PBE+U gives orthorhombic Ge2MnO7Sc (No. 67) a net magnetic moment μ of 0.00 Bohr magnetons per atom.
PBE+U predicts that Ag2CoMnF7 (Imma) has a net magnetic moment μ of 0.64 Bohr magnetons per atom.
PBE+U gives Rb4K2Fe2O5 (C2/m) a net magnetic moment μ of 0.00 Bohr magnetons per atom.
DFT-LDA predicts that beta-quartz-type FeO4P (remark: not the ground state) has a net magnetic moment μ of 0.83 Bohr magnetons per atom.
DFT (PBE) gives FeGe2 (Fmmm) (+2% biaxial strain in the (001) plane) a net magnetic moment μ of 0.00 Bohr magnetons per atom.
PBE+U predicts that monoclinic FeIn2NiO6 (No. 15) has a net magnetic moment μ of 0.60 Bohr magnetons per atom.
DFT (r2SCAN) predicts that orthorhombic MnN2Si (No. 33) (-0.5% biaxial strain in the (010) plane) has a net magnetic moment μ of 0.00 Bohr magnetons per atom.
DFT (PBEsol) predicts that a 2D sheet of AlGaMnS4 (+4.5% uniaxial strain in its plane, at right angles to a shortest lattice vector, other dimensions held) has a net magnetic moment μ of 0.65 Bohr magnetons per atom.
DFT (PBEsol) gives rhombohedral Ge2Mn3Ni3 (No. 166) a net magnetic moment μ of 0.66 Bohr magnetons per atom.
DFT (PBEsol) predicts that tetragonal FeNbO6Pb2 (No. 123) (+3% shear strain between [001] and [100]) has a net magnetic moment μ of 0.33 Bohr magnetons per atom.
DFT (r2SCAN) gives tetragonal Co3Fe4Ni (No. 123) (P4/mmm order with 33% unlike pairs) a net magnetic moment μ of 2.28 Bohr magnetons per atom.
PBE+U gives orthorhombic F12Fe5Na (No. 65) a net magnetic moment μ of 0.28 Bohr magnetons per atom.
DFT (PBEsol) gives triclinic CuMnO2 (No. 2) (-1.2% biaxial strain in the (100) plane) a net magnetic moment μ of 0.00 Bohr magnetons per atom.
r2SCAN+rVV10 gives MoReTe4 (P-6m2) a net magnetic moment μ of 0.17 Bohr magnetons per atom.
DFT (r2SCAN) predicts that AuCo4In3 (P-6m2) (at 5 GPa) has a net magnetic moment μ of 0.94 Bohr magnetons per atom.
revPBE gives rhombohedral Co3Mn (No. 166) (-0.5% biaxial strain in the (0001) plane) a net magnetic moment μ of 2.01 Bohr magnetons per atom. When unstrained Co0.75Mn0.25 (alloy, Fm-3m) is measured, the saturation moment per atom is 0.5 μB (magnetisation).